Computed values

r2SCAN meta-GGA predicts that monoclinic TaV3Co4Ge4 [Pm, No. 6] has an average volume per atom of 13 Å^3/atom.

mBJ gives RaAgSF [P4/nmm] (-1.5% uniaxial strain along [001]) a hole effective mass (harmonic mean over directions) of 1.211 mₑ.

SCAN0 gives Sn2PtS3Se3 [P3m1] a calculated lowest direct bandgap of 2.805 eV.

HSE06 hybrid DFT gives orthorhombic Cs4Au2BiP [Amm2, No. 38] an average volume per atom of 41 Å^3/atom.

DFT (PBEsol) predicts that Sc2AsSb [R-3m] (remark: without LO-TO splitting) has a highest-frequency Γ mode without LO–TO splitting of 255 cm^-1.

DFT (PBEsol) predicts that rhombohedral Ca2IrBiO6 [R-3, No. 148] has a mass density of 7.185 g/cm³, a ⟨dNN⟩ of 2.071 angstrom, an a of 5.852 angstrom, a cell parameter along the c axis of 13.49 angstrom and a mean distance between the calcium site and the 5 closest atoms of 2.370 angstrom.

DFT (PBEsol) gives Ca2MnBiO6 [C2/m] (-1.6% uniaxial strain along [010]) a DOS near EF (about ±0.2 eV) of 0.308 states/eV per atom, an electron spin polarization in an energy window around EF of 29.99 %, a maximum spin magnetic moment on a single atom of 2.602 μ_B, a strain-induced change in total energy of 1.878 meV atom⁻¹ and a longitudinal stress in uniaxial tension (+) or compression (−) of -2.820 GPa.

r2SCAN meta-GGA predicts that orthorhombic Mg4SnTe5 [Imm2, No. 44] (remark: doubtful) has a hole effective mass (harmonic mean over directions) of 1.451 mₑ.

DFT (PBEsol) predicts that orthorhombic BiNbO4 [Cmc21, No. 36] (+1% [010] uniaxial strain) has a hole effective mass (harmonic mean over directions) of 1.438 mₑ, a strain-induced change in total energy of 0.258 meV atom⁻¹ and a longitudinal stress in uniaxial tension (+) or compression (−) of 0.981 GPa.

SevenNet-0 (machine-learned potential) predicts that HfZrIr2Co2In2 [P-4m2] (-1.6% biaxial strain in the (001) plane) has a strain-induced change in total energy of 1.116 meV atom⁻¹ and a direction-averaged in-plane stress σip (positive for tension) of -0.683 GPa.

HSE06 hybrid DFT gives reidite (ZrSiO4) [I41/a, No. 88] (under 8 GPa) a calculated lowest direct bandgap of 6.264 eV and a median photon energy of the optical transitions of 11.97 eV.

HSE06+BSE gives triclinic C4H5BrN2O [P-1, No. 2] (under 2 GPa) a binding energy Eb of the lowest-energy direct exciton of 1.022 eV, an energy of the first bright exciton of 3.935 eV and a n_BSE(589 nm) of 1.937.

DFT (PBEsol) predicts that ScGaBr6 [Fm-3m] (remark: doubtful) has a hole effective mass (harmonic mean over directions) of 1.010 mₑ.

OFR2 gives hexagonal CaInSb [P63/mmc, No. 194] (under 2 GPa) a DOS near EF (about ±0.2 eV) of 0.464 states/eV per atom.

DFT (PBEsol) predicts that orthorhombic CrRh3 [Pmmn, No. 59] has an average volume per atom of 13 Å^3/atom.

MACE-MPA-0 (machine-learned potential) predicts that tetragonal Ni5CuGa4 [P4/mmm, No. 123] has an enthalpy of formation of -0.3 eV per atom.

HSE03 predicts that trigonal TiNb3Pd12 [P-3m1, No. 164] (at the lattice parameters of Zr3TiPd12) has a DOS near EF (about ±0.4 eV) of 0.741 states/eV per atom.

r²SCAN+D3(BJ) gives triclinic C3H6N10Te3 [P1, No. 1] (under 2 GPa) an average volume per atom of 12 Å^3/atom.

r2SCAN meta-GGA gives orthorhombic Zr2VRh3 [Immm, No. 71] a mass density of 9.000 g/cm³, a ⟨dNN⟩ of 2.621 angstrom, an a of 3.176 angstrom, a lattice parameter b of 4.328 angstrom, a cell parameter along the c axis of 14.55 angstrom and a mean distance between the vanadium site and the 8 closest atoms of 2.601 angstrom.

SevenNet-l3i5 (machine-learned potential) predicts that monoclinic CoAgCu6 [P2/m, No. 10] has a K0 of 155 GPa.

PET-OMat-S (machine-learned potential) gives cubic ScIrCoSn [F-43m, No. 216] an average volume per atom of 16 Å^3/atom.

DFT (PBEsol) gives Ti2Ag [I4/mmm] an average volume per atom of 17 Å^3/atom.

WC gives tetragonal LaFe2AlO6 [P4/mmm, No. 123] a DOS near EF (about ±0.2 eV) of 0.407 states/eV per atom, an electron spin polarization in an energy window around EF of -36.29 % and a maximum spin magnetic moment on a single atom of 2.506 μ_B.

RPA@r²SCAN gives tetragonal WSiO4 [I41md, No. 109] (Imm2 site ordering) (remark: doubtful: a label or description may not fit the structure that was computed) a ΔE vs. I41md order of -0.018 meV atom⁻¹.

TASK predicts that LiZn2ScO4 [Ama2] has a calculated E_gap of 4.2 eV.

HSE06 hybrid DFT gives monoclinic ordered Mg0.25Hg0.75Se [Pc, No. 7] (remark: doubtful: it includes the strain energy of another functional's geometry) a ΔE vs. I-42m order of -0.009 meV atom⁻¹.

HSE06+D3(BJ) gives triclinic C5H7N11O6 [P-1, No. 2] (under 1 GPa) (remark: doubtful: the cell isn't fully relaxed) a calculated E_gap of 3.1 eV.

PET-OMAD-S (machine-learned potential) predicts that monoclinic BaCdGeS4 [P21/m, No. 11] has a shear modulus (VRH average) of 14.26 GPa, an aggregate Young's modulus Y (VRH) of 37.04 GPa, an isotropic Poisson ratio (VRH) of 0.299, a longitudinal wave velocity of the polycrystalline aggregate of 3.371 km s⁻¹, a transverse acoustic velocity vT in polycrystalline form of 1.806 km s⁻¹ and a Debye temperature (elastic) of 206.9 K.

PET-OMat-S+D3(BJ) (machine-learned potential) predicts that C3H9ClSi [P21/m] (at 1.5 GPa) has an average volume per atom of 10 Å^3/atom. In the lab, C3H9ClSi (P21/m) at ambient pressure shows a volume of 11.72 Å³/atom (157 K, diffraction).

MS1 predicts that rhombohedral Ni2CoGaO6 [R3, No. 146] has a magnetization M of 0.2 Bohr magnetons per atom.

r²SCAN+rVV10 predicts that Mn2GeI6 [P-31m] has a hole effective mass (harmonic mean over directions) of 1.389 mₑ, a shear modulus (VRH average) of 10.45 GPa, an aggregate Young's modulus Y (VRH) of 26.39 GPa, an elastic tensor component C11 of 49.02 GPa, an elastic tensor component C12 of 14.27 GPa and an elastic tensor component C13 of 7.58 GPa.

HSE06 hybrid DFT predicts that rhombohedral NaLaIn2I6 [R3, No. 146] has a calculated E_gap of 3.4 eV.